PET-OMAD-S (machine-learned potential) run on CuGaMgPt (F-43m) finished: compression modulus = 126 GPa
PBEsol run on D019 Co3W finished: average volume per atom = 11.1 Å³/atom; vs measured: volume = 11.69 Å³/atom (diffraction)
TM run on MoNiPtTa (Pmmm) finished: density of states N(E) averaged over approximately E_F ± 0.2 eV = 0.757 states/eV per atom, mean Fermi velocity ⟨v_F⟩ = 3.721 10⁵ m/s
PBEsol run on BaPtCdSn2 (Imm2) finished: min. optical phonon freq. at Γ (imag. as negative) = 43.01 1/cm